[r²SCAN] trigonal InAlNSb [P3m1], (11-20) face, film thickness 7.8 Å: electron affinity χ = 4.6 eV
[PW91] orthorhombic AgCuAu₂Sn₂ [Immm], (100) face, film thickness 6.1 Å: work function Φ = 4.2 eV
[GGA-PBEsol] monoclinic Zr₅Al₂C₃ [C2/m]: density of states within about 0.4 eV of the Fermi energy = 0.352 states/eV per atom
[AM05] monoclinic LiCrS₂ [C2/m], neutral chromium-site vacancy, relative to the pure elements, supercell of 32 atoms (remark: doubtful: it includes the strain energy of another functional's geometry): formation energy = 3.6 eV
[r²SCAN] TaNbMoSi6 [P2], neutral Nb vacancy, 36-atom cell, from the pure elements (remark: doubtful: it includes the strain energy of another functional's geometry): formation energy = 3.7 eV
[WC] NaTaO3 [R3c]: volume per atom = 12 Å^3/atom; vs experimental value: NaTaO3 (Pnma): volume = 11.74 Å³/atom (diffraction)
[PET-OMAD-S (machine-learned potential)] monoclinic WTiMo₂Te₈ [Cm], neutral molybdenum-site vacancy, relative to the pure elements, supercell of 24 atoms (remark: doubtful: it includes the strain energy of another functional's geometry): formation energy = 3.0 eV
[GGA-PBE] rhombohedral NaAg₃Ta₂Sb₂O₁₂ [R3] (remark: doubtful): electron band mass = 0.48 m_e
[LDA] HfTiSi2 [Pmn21], (100) surface, 7.4 Å film: work function Φ = 4.0 eV
[PBE+D3(BJ)] monoclinic H₈AsPF₂ [Cm]: alloy formation enthalpy from the P63mc parent compounds H₄PF and H₄AsF = 0.176 meV/atom
[MACE-MPA-0 (machine-learned potential)] tetragonal SrSn₂Pb [P4/mmm]: isotropic shear modulus μ (Hill approximation) = 18.43 GPa, E_VRH = 47.04 GPa, ω_max(Γ) of the simulation cell = 119.9 cm-1, polycrystalline Poisson's ratio ν (Hill average) = 0.276, polycrystalline longitudinal sound velocity = 2.848 km/s, polycrystalline transverse sound velocity = 1.584 km/s
[MACE-MPA-0 (machine-learned potential)] monoclinic TlGaAl₂ [P2/m]: volume per atom = 21 Å^3/atom
[GGA-PBE] CrNbC₂, (11-20) film, roughly 7 angstroms thick, using the ordered phase's crystallographic axes, outermost chromium atoms replaced by aluminum (remark: doubtful): ⟨d_NN⟩ = 2.025 angstrom, thickness d from the bottommost to the topmost atom = 6.053 angstrom, substituent–host NN distance in the slab = 1.977 angstrom
[GGA-PBE] trigonal TiCoNiSi₆ [P3m1], copper dopant on a cobalt site, 1 in every 4 substituted: substitutional energy = 2.1 eV
[LDA] monoclinic PtNiAg₂Al₆ [Cm]: density of states within about 0.4 eV of the Fermi energy = 0.204 states/eV per atom
[GGA-PBE] hexagonal CoAg [P-6m2], (11-20) face, film thickness 5.4 Å: γ_surf = 1.0 J/m2
[r²SCAN] rhombohedral Sc₃AlN₄ [R-3m]: volume per atom = 11 Å^3/atom
[r²SCAN] germanium-I, (111) face, 13.1 Å slab, dangling bonds saturated with H: electron affinity χ = 3.9 eV
[GGA-PBE] corundum-type indium(III) oxide, (0001) face, film thickness 7.4 Å: γ_surf = 1.0 J/m2
[HSE06@PBE] rhombohedral Li₂TaNbO₆ [R-3], (11-20) face, film thickness 5.2 Å (remark: doubtful: the cells may differ in a second way, such as a distortion that only some of them made, so their differences needn't come from the stated change): theoretical E_g^dir = 5.569 eV
[PET-OMAD-S (machine-learned potential)] tetragonal SrCu₂Sb₂ [P4/nmm], (100) face, film thickness 4.5 Å: γ_surf = 0.6 J/m2
[GGA-PBE] rhombohedral GaInAsBi [R3m], (11-20) face, film thickness 8.9 Å: ⟨d_NN⟩ = 2.602 angstrom, slab thickness between the outermost nuclei = 7.553 angstrom, smallest interatomic separation = 2.459 angstrom
[PET-OMat-S (machine-learned potential)] tetragonal HfSnSi₂O₈ [I-4m2], boron dopant on a silicon site (site 1 of 2), 1 in every 6 substituted: substitutional energy = 3.5 eV
[MACE-MPA-0+D3(BJ) (machine-learned potential)] GeSb₂Se₂Te₂, neutral selenium-site vacancy (6-fold site) in a sheet, relative to the pure elements, supercell of 28 atoms: formation energy = 1.4 eV
[HSE06@PBE] Y2Si3N4O3 [P-421m], (100) surface, 7.6 Å film: ionisation energy = 5.2 eV
[PET-MAD-S 1.6 (machine-learned potential)] tetragonal YTh [P4/mmm]: isotropic shear modulus μ (Hill approximation) = 22.30 GPa, E_VRH = 54.62 GPa, mixing energy relative to Th and Y in the Fm-3m structure = -7.949 meV/atom, polycrystalline Poisson's ratio ν (Hill average) = 0.225, polycrystalline longitudinal sound velocity = 2.750 km/s, polycrystalline transverse sound velocity = 1.639 km/s
[MACE-MPA-0+D3(BJ) (machine-learned potential)] Mg2SiGeO6 [Cm]: polycrystalline transverse sound velocity = 3.705 km/s, Debye temperature from elastic constants = 580.6 K
[PBE+rVV10L] trigonal CoPd [P-3m1], (10-10) face, film thickness 9.1 Å: work function Φ = 5.1 eV
[PBE0@PBE] α-quartz silicon dioxide: theoretical E_g^dir = 8.870 eV; vs experimental value: SiO2 (P42/mnm): optical gap = 8.75 eV (single crystal, 290 K, optical absorption threshold)
[GGA-PBEsol] trigonal CdZn₃O₄ [P3m1]: ΔH_f = -1.3 eV/atom
[GGA-PBEsol] orthorhombic TiNiSi [Pnma], (100) face, film thickness 6.1 Å: γ_surf = 2.9 J/m2
[r²SCAN] yellow thallium(I) iodide, sheet, 3-layer: ionisation energy = 5.3 eV; vs experimental value: TlI (Cmcm): ionisation energy = 5.6 eV (p-type)